Computed values

[GW (G₀W₀@PBE)] rutile-type O₂Si: theoretical lowest direct bandgap = 7.862 eV [expt.: optical gap = 8.75 eV (single crystal, 290 K, optical absorption threshold)]
[PBE] ferberite (FeO₄W), ferromagnetic (001) planes stacked antiferromagnetically: largest atomic spin magnetic moment = 3.523 μB, energy difference E − E(FM start) = 62.16 meV per Fe atom [expt.: FeO4W (P2/c): ordered moment = 4.75 μB (for Fe, 30 K, neutron powder diffraction)]
[r2SCAN] ordered Mg₀.₇₅Zn₀.₂₅Te [Cmmm], [001] axis strained uniaxially by +3%: lattice constant a = 8.431 Å, unit-cell edge length b = 11.58 Å, lattice constant c = 4.335 Å, density = 5.090 g/cm^3, nearest-neighbor distance averaged over all atoms = 2.813 Å, minimum distance from Te to its nearest neighbors = 2.657 Å
[PBE+D3(BJ)] Hf₂Se₁₀Ta₂Ti [P3m1], under biaxial strain of +1% in the (0001) plane: strain perpendicular to the (0001) plane = -0.455 %